Calculated properties

| Crystal | Space group | System | Theory | Remark | Result | lab value |
|---|---|---|---|---|---|---|
| zinc molybdate | - | Li_Zn defect in a sheet, 1/6 substitution | r2SCAN | - | lattice constant a 4.769 Å; lattice constant b 4.816 Å; height between the outermost atoms 4.520 Å; mean distance from the doped site to its 4 nearest neighbours 2.031 Å; change in area per atom 0.152 % | - |
| (100)-oriented K2CdGeSe4 surface | I-4 | film thickness 11.3 Å | r2SCAN | - | calculated smallest direct gap 2.010 eV | - |
| SrNiGe3 | I4mm | (100) surface, 8.7 Å film | PET-OMat-S (machine-learned potential) | - | surface energy 0.70 J/m2 | - |
| (100)-oriented VAlO3 surface | P21/m | film thickness 19.6 Å | vdW-DF2 | not the ground state; doubtful: it includes the strain energy of another functional's geometry | surface energy 1.49 J/m2 | - |
| La3SeO3 | R-3 | - | optPBE-vdW | doubtful: it includes the strain energy of another functional's geometry | energy of formation -3.21 eV/atom | - |
| (001)-oriented Pt3AgCu8 surface | C2/m | film thickness 12.8 Å | r2SCAN | doubtful: the cells may differ in a second way, such as a distortion that only some of them made, so their differences needn't come from the stated change | distance between the film's outermost nuclei 11.03 Å; shortest distance between two atoms 2.508 Å | - |
| MnFeAl2 | Fm-3m | (110) surface, 8.2 Å film | WC | - | density of states within about 0.2 eV of the Fermi level 0.683 states/eV per atom; spin polarisation near the Fermi level -38.67 %; largest spin moment on one atom 2.805 μB | - |
| MgLaPd2Zn | I-4m2 | neutral Zn_Pd defect, simulation box of 25 atoms | r2SCAN+SOC | - | density of states within about 0.4 eV of the Fermi level 0.501 states/eV per atom | - |
| B2 SmTl | - | - | r2SCAN | - | net moment 2.93 μB/atom | - |
| Cu4Zn3Al2 | P-3m1 | (10-10) surface, 14.3 Å film | HSE06 | doubtful: the cells may differ in a second way, such as a distortion that only some of them made, so their differences needn't come from the stated change | density of states within about 0.2 eV of the Fermi level 0.254 states/eV per atom | - |
| InGa6P3Sb4 | Cm | neutral Ga-on-Sb antisite (site 3 of 4), 42-atom cell | r2SCAN | - | calculated gap between filled and empty levels 0.000 eV | - |
| (110)-oriented Ti3Co2Cu surface | P4/mmm | film thickness 4.2 Å | r2SCAN | - | density of states within about 0.2 eV of the Fermi level 0.755 states/eV per atom; spin polarisation near the Fermi level -12.65 %; largest spin moment on one atom 0.876 μB | - |
| VAlF5 | Immm | (001) surface, 7.6 Å film | HSE06 | - | mean distance to the nearest neighbour 1.814 Å; distance between the film's outermost nuclei 7.315 Å; shortest distance between two atoms 1.671 Å | - |
| W2Mo7Pt3 | Pm | neutral V_Mo defect (site 3 of 4), simulation box of 24 atoms | r2SCAN | - | density of states within about 0.4 eV of the Fermi level 0.816 states/eV per atom | - |
| Pd5Te | C2/m | (010) surface, 11.9 Å film | r2SCAN | - | mean distance to the nearest neighbour 2.596 Å; distance between the film's outermost nuclei 11.24 Å; shortest distance between two atoms 2.532 Å | - |
| awaruite (Ni3Fe) | - | Al_Ni defect, 1/24 substitution | BEEF-vdW | - | density of states within about 0.4 eV of the Fermi level 0.920 states/eV per atom; spin polarisation near the Fermi level -64.22 %; largest spin moment on one atom 2.896 μB | - |
| Zr5Pb3As | P63/mcm | neutral V_Zr defect (8-fold site), simulation box of 36 atoms | r2SCAN | - | mean outward shift of the defect site's first shell of neighbours -0.075 Å; largest shift of a host atom 0.082 Å | - |
| HCuOF | P21/c | neutral V_O defect, simulation box of 32 atoms | RS-DDH | - | calculated widest gap near the Fermi level 1.862 eV; calculated gap between filled and empty levels 1.862 eV; net spin moment of the cell 0.000 μB; largest spin moment on one atom 0.781 μB | - |
| La2C2O | C2/c | - | SevenNet-l3i5 (machine-learned potential) | - | shear modulus (Hill average) 27.71 GPa; Young's modulus (Hill average) 75.68 GPa; Poisson's ratio (Hill average) 0.366; longitudinal speed of sound in a polycrystal 4.843 km/s; transverse speed of sound in a polycrystal 2.228 km/s; elastic Debye temperature 280.5 K | - |
| CaIn2O4 | Cmcm | - | DD-RSH-CAM | - | calculated widest gap near the Fermi level 4.306 eV; calculated gap between filled and empty levels 4.306 eV | CaIn2O4 (orthorhombic, Pnma): band gap 3.88 eV (powder, diffuse reflectance) |
| BaPd3Ga4 | P4/mmm | Zn_Ga defect, 1/16 substitution | PBEsol | - | substitution energy 0.39 eV | - |
| (110)-oriented Pd4SiP surface | I41/amd | film thickness 8.0 Å | optB88-vdW | - | work function 4.93 eV | - |
| V2MoS6 | C2/m | sheet, 1 layer | r2SCAN+D3(BJ) | - | density of states within about 0.2 eV of the Fermi level 0.380 states/eV per atom | - |
| TaRu | Cmmm | - | HSE06 | doubtful: it includes the strain energy of another functional's geometry | energy of formation -0.50 eV/atom | - |